When WSSe (Janus 2H-type monolayer, P3m1) is measured, the highest zone-centre phonon is 423 cm⁻¹ (monolayer, 10 K, Raman). When WSSe (R3m) is calculated with r²SCAN+D3(BJ) (remark: without LO-TO splitting), the highest zone-center phonon frequency is 424 cm⁻¹.

We ran r²SCAN on Rb2PdH6 (Fm-3m) (+1.6% uniaxial strain along [110], other dimensions held) (remark: without LO-TO splitting) and found that its highest zone-center phonon frequency is 1964 cm⁻¹.

We ran PET-OMat-S (machine-learned potential) on rhombohedral SnPb3SSe3 (R3m) (remark: without LO-TO splitting) and found that its highest zone-center phonon frequency is 194 cm⁻¹.

When trigonal RbLiTeBr6 (P312) is calculated with PBEsol (remark: without LO-TO splitting), the highest zone-center phonon frequency is 261 cm⁻¹.

When trigonal CGe2Si5 (P3m1) (strained +0.75% in shear between [11-20] and [1-100]) is calculated with r²SCAN (remark: without LO-TO splitting), the highest zone-center phonon frequency is 636 cm⁻¹.

When cubic Ba2TlTaO6 (Fm-3m) (lattice fixed to that of Ra2TlTaO6) is calculated with r²SCAN (remark: without LO-TO splitting), the highest zone-center phonon frequency is 773 cm⁻¹.

When rhombohedral ordered In0.25Al0.75P0.25Sb0.75 (R3m) is calculated with HSE06 (remark: without LO-TO splitting), the highest zone-center phonon frequency is 363 cm⁻¹.

We ran HSE06 on cubic Ru3Ga (Fm-3m) (remark: without LO-TO splitting) and found that its highest zone-center phonon frequency is 212 cm⁻¹.

We ran GFN1-xTB (tight binding) on Ti2Mo2S5Se3 (P3m1) (remark: doubtful: it relaxed to a cell whose proportions differ from the given one's by over 8%; without LO-TO splitting) and found that its highest zone-center phonon frequency is 382 cm⁻¹.

When tetragonal Ag2ZnGeTe4 (I-4) (strained +3.6% in shear between [100] and [001]) is calculated with r²SCAN (remark: without LO-TO splitting), the highest zone-center phonon frequency is 216 cm⁻¹.

We ran HSE06 on cubic Cr2Pt (Fd-3m) (remark: without LO-TO splitting) and found that its highest zone-center phonon frequency is 297 cm⁻¹.

We ran PET-MAD-S 1.6 (machine-learned potential) on monoclinic HfSnSe2Te2 (C2/m) (remark: doubtful: it relaxed to a cell whose proportions differ from the given one's by over 8%; without LO-TO splitting) and found that its highest zone-center phonon frequency is 203 cm⁻¹.

When tetragonal LiRuBr4 (I-4) is calculated with PBEsol (remark: doubtful: a missing or small moment may come from starting with too little spin, or none; without LO-TO splitting), the highest zone-center phonon frequency is 305 cm⁻¹.

When orthorhombic CdBe3S3Se (Pmm2) (+3% uniaxial deformation along [100]) is calculated with r²SCAN (remark: without LO-TO splitting), the highest zone-center phonon frequency is 599 cm⁻¹.

Experiment gives unstrained In2O3 (cubic bixbyite, Ia-3) a highest zone-centre phonon of 636.2 cm⁻¹ (single crystal, 10 K, Raman spectroscopy). We ran r²SCAN on c-In2O3 (ε_biax = +3% in the (111) plane) (remark: without LO-TO splitting) and found that its highest zone-center phonon frequency is 617 cm⁻¹.

When rhombohedral Al7PAs5Sb (R3m) is calculated with r²SCAN (remark: without LO-TO splitting), the highest zone-center phonon frequency is 441 cm⁻¹.